Simulation summary

## Ca3Ce3Sn2 (Pmmm)
PET-OMat-S (machine-learned potential) results
lowest optical phonon at the zone centre (negative if imaginary): -26.84 cm⁻¹

## rutile (O2Ti)
r²SCAN results
remark: doubtful: it includes the strain energy of another functional's geometry
energy relative to the C2/m structure: 6.86 meV/atom

## beta1-NiZn, -1.6% (001) biaxial strain
PET-OMAD-S (machine-learned potential) results
remark: without LO-TO splitting
top optical phonon: 267 cm⁻¹

## Sb2Se3 (Pnma)
PBE+D3(BJ) results
longest distance from Se to its first shell of neighbours: 2.790 Å

## BiLi2S4Sb (Pmma), at 1 gigapascals
r²SCAN results
lattice constant a: 5.525 Å
lattice constant b: 5.332 Å
lattice constant c: 11.08 Å
density: 4.813 g/cm³
mean distance to the nearest neighbour: 2.666 Å
shortest distance from S to its first shell of neighbours: 2.666 Å

## CuTa (P4/mmm)
PBE results
density of states within about 0.2 eV of the Fermi level: 0.866 states/eV per atom
mean Fermi velocity: 5.015 10⁵ m/s

## VN (P63/mmc), +0.5% biaxial strain in the (0001) plane
PBEsol results
volume: 8 Å³ per atom
observed: unstrained VN (Fm-3m): volume 8.82 Å³/atom (293 K, diffraction)

## ZnS (P3m1)
GLLB-SC results
mean electron mass: 0.20 electron masses
observed: ZnS (phase not stated): electron mass 0.28 m_e (300 K)

## HfSi8Ti2Zr (C222)
PET-OMat-S (machine-learned potential) results
remark: without LO-TO splitting
top optical phonon: 396 cm⁻¹

## Bi3S6Sb, 2D sheet
LDA results
computed band gap: 0.8 eV

## Ga2InSb3 (P3m1)
LDA results
volume: 30 Å³ per atom

## SnTa3 (Pm-3n), +1.2% (001) biaxial strain
PBEsol results
density of states within about 0.2 eV of the Fermi level: 1.111 states/eV per atom
energy relative to the unstrained cell: 4.156 meV/atom
mean in-plane stress, positive in tension: 3.723 GPa

## CsNaNb2O6 (P4/mmm)
r2SCAN0 results
computed band gap: 3.6 eV

## rutile GeO2 (P42/mnm), +2% uniaxial strain along [001]
GW (G0W0 from PBE) results
computed smallest direct gap: 3.039 eV
observed: unstrained GeO2 (rutile, P42/mnm): band gap 4.68 eV (10 K, optical absorption)

## CdO5V2 (Pmmn)
r²SCAN results
largest spin moment on one atom: 1.010 μB

## HfO6Pb2Zr (P4/mmm)
r²SCAN results
volume: 14 Å³ per atom